First-principles data

crystal & symmetry & system & method & cell volume per atom [Å3/atom] & experimental value \\
\hline
AgAuSn$_8$ & C222 & +2% biaxial strain in the (100) plane & r2SCAN & 26.2 & - \\
Sr$_2$ScWS$_3$O$_3$ & Cm & - & OFR2 & 17.6 & - \\
TiMoSi$_2$ & C2/m & - & MS-B86bl & 14.4 & - \\
ScAgSSe & Cm & -2% biaxial strain in the (010) plane & r2SCAN & 20.3 & - \\
Pt$_4$Zn$_3$Al & I4/mmm & - & HSE06 & 14.3 & - \\
NbCd$_2$ & P6/mmm & - & AM05+SOC & 19.0 & - \\
BaSrMg4 & F-43m & - & WC & 31.5 & - \\
In$_4$NSbAs$_2$ & Pmm2 & - & r2SCAN+D3(BJ)-ATM+SOC & 25.6 & - \\
Ca4As2BrI & R-3m & - & PBEsol & 28.6 & - \\
La$_2$Bi$_2$O$_4$SeS & Pm & - & LDA & 19.7 & - \\
alpha-trisilicon tetranitride & - & - & LDA & 10.3 & volume 10.49 Å³/atom (diffraction) \\
BeMg$_3$S$_4$ & Cm & - & r2SCAN & 20.4 & - \\
TiRh7 & Fm-3m & - & r2SCAN+SOC & 13.8 & - \\
Be2Si2P3As & C2 & - & r2SCAN & 17.2 & - \\
BiSbTe2Br2 & Pm & - & optB88-vdW & 35.4 & - \\
ordered Ga$_2$Te$_{1.5}$Se$_{1.5}$ & P1 & - & r2SCAN+D3(BJ)-ATM & 28.3 & - \\